First-principles data

cubic Mn3Si (manganese silicide) in Fm-3m by HSE06 => D(E) averaged from about 0.2 eV below to about 0.2 eV above E_F 0.296 states/eV per atom, near-E_F spin polarization -100 %, max. atomic spin moment m_s 1.335 μB [expt.: ordered moment 0.19 μB (DO3, for Mn, A,C site)]
tetragonal ScMnRuSi2 (scandium manganese ruthenium silicide) in I-4m2 by r2SCAN+rVV10 => D(E) averaged from about 0.4 eV below to about 0.4 eV above E_F 0.364 states/eV per atom, near-E_F spin polarization 15.27 %, max. atomic spin moment m_s 3.035 μB, mixing energy relative to ScMn2Si2 and ScRu2Si2 in the I4/mmm structure -37.14 meV per atom
trigonal TaReS3Te in P3m1 by HSE06+D3(BJ) (remark: without LO-TO splitting) => highest phonon wavenumber at q = 0 (without LO–TO splitting) 417 1/cm
Bi2TaNbO8 in P2 by HSEsol+SOC => calculated energy gap 3.1 eV
monoclinic intermetallic CuAl5 in C2/m by r2SCAN (remark: without LO-TO splitting) => highest phonon wavenumber at q = 0 (without LO–TO splitting) 369 1/cm
rhombohedral Sc6InN7 (scandium indium nitride) in R-3 by PET-OMat-S (machine-learned potential) (remark: without LO-TO splitting) => highest phonon wavenumber at q = 0 (without LO–TO splitting) 568 1/cm
monoclinic KSeO2Br in P2_1/m by PBEsol => density 3.183 g/cm^3, avg. NN distance r_NN 2.112 Å, lattice parameter a 5.248 Å, unit cell dimension b 5.711 Å, length of lattice vector c 8.007 Å, angle between the a and c axes of the conventional cell 90.31 degrees
orthorhombic intermetallic TiTaNi2Al4 in Pmm2, -2% uniaxial strain along [001] by HSE06 => calculated energy gap 0.0 eV
orthorhombic BeHgZnS3 (beryllium mercury zinc sulfide) in Imm2, -1.5% biaxial strain in the (100) plane by PET-OMAD-S (machine-learned potential) => energy relative to the unstrained structure 3.746 meV per atom, half-trace of the in-plane stress tensor (compression negative) -2.084 GPa
monoclinic LuAgS2 (lutetium silver sulfide) in C2 by r2SCAN => volume per atom 21 A^3/atom
monoclinic ordered Mg0.25Cd0.25Zn0.5Te0.25S0.75 in Cm by SevenNet-0+D3(BJ) (machine-learned potential) => shear sound speed (polycrystalline) 1.896 km/s, Θ_D (elastic) 222.2 K
monoclinic RbBr2 (rubidium bromide) in C2/m by r2SCAN => lowest optical phonon frequency at Γ (imaginary shown as negative) 19.76 1/cm
orthorhombic intermetallic ScCdGaAl in Pmmm by HSE06 => formation energy from the elements -0.4 eV per atom
chalcopyrite AgAlTe2, +1.6% uniaxial strain along [110] by r2SCAN (remark: without LO-TO splitting) => highest phonon wavenumber at q = 0 (without LO–TO splitting) 312 1/cm
KInF2Cl2 in P4/mmm by r2SCAN => formation energy from the elements -2.3 eV per atom
L12 TiCo3 in Pm-3m, -3.6% biaxial strain in the (111) plane, other dimensions held by MEAM (force field) => lowest optical phonon frequency at Γ (imaginary shown as negative) 185.4 1/cm
rhombohedral ordered GaP0.8Sb0.2 in R3m by HISS => volume per atom 22 A^3/atom
Nb4CN3 in Pm by MACE-MPA-0 (machine-learned potential) (remark: without LO-TO splitting) => highest phonon wavenumber at q = 0 (without LO–TO splitting) 640 1/cm
orthorhombic TiVGe (titanium vanadium germanide) in Pmmn by PBEsol => D(E) averaged from about 0.2 eV below to about 0.2 eV above E_F 0.547 states/eV per atom, Hill-averaged shear modulus G_H 62.02 GPa, Hill Young's modulus E_H 165.3 GPa, direction-averaged ω_p 3.741 eV, direction-averaged ρλ 14.42 10⁻¹⁶ Ω m², Poisson's ratio (Voigt–Reuss–Hill average) 0.332
trigonal ZrTi4VN6 (zirconium titanium vanadium nitride) in P3m1 by PBEsol => formation energy from the elements -1.8 eV per atom
orthorhombic BeCd3Te4 (beryllium cadmium telluride) in Pmm2 by DD-r2SCANH => calculated energy gap 2.2 eV
Ta3MoW2B6 in C2 by PBEsol => formation energy from the elements -0.7 eV per atom
calcium ferrite-type SrSc2O4 by rigid-ion Morse (force field) => volume per atom 13 A^3/atom
rhombohedral Na4RaP2 (sodium radium phosphide) in R-3m by r2SCAN => lowest optical phonon frequency at Γ (imaginary shown as negative) 57.64 1/cm
tetragonal Rb2PdCl4 (rubidium palladium chloride) in P4/mmm, on the lattice of K2PdCl4 by LAK => electron band mass 1.00 m_e
tetragonal ordered Cd0.8Mg0.2S in I-4m2 by CAM-B3LYP => calculated lowest direct band-gap energy E_dir 5.050 eV
tetragonal LiCdPSe4 in I-4 by PET-OMat-S (machine-learned potential) (remark: without LO-TO splitting) => highest phonon wavenumber at q = 0 (without LO–TO splitting) 410 1/cm
cubic intermetallic MgPtRhIn in F-43m by PBEsol => volume per atom 16 A^3/atom
HfZr3N4 in Pm-3m by LDA (remark: doubtful: it includes the strain energy of another functional's geometry) => formation energy from the elements -2.2 eV per atom
rhombohedral ordered Ga0.25Al0.75N in R3m, at 8 GPa by GW (G0W0@HSE06) => calculated energy gap 4.5 eV [expt.: Ga0.25Al0.75N (alloy, wurtzite, P63mc): band gap 5.25 eV (film, 300 K, deep-UV photoluminescence)]
BeAg2TiS4 in I-42m, -3% uniaxial strain along [100], other dimensions held by HSE06 => avg. NN distance r_NN 2.236 Å, shortest Ti–neighbor distance in the first coordination shell 2.268 Å, longest Ti–X distance (X = first-shell neighbor) 2.268 Å
Mg2Al2Se3Te2 in P-3m1 by r2SCAN+D3(BJ) => lowest optical phonon frequency at Γ (imaginary shown as negative) 30.60 1/cm, orientation-averaged phonon thermal conductivity at 300 K 3.540 W/(m·K), 300 K lattice thermal conductivity (LTC) transverse to the c axis 4.975 W/(m·K), c-axis κ_lat at 300 K 0.669 W/(m·K), directionally averaged lattice thermal conductivity at 300 K without isotope scattering 3.634 W/(m·K)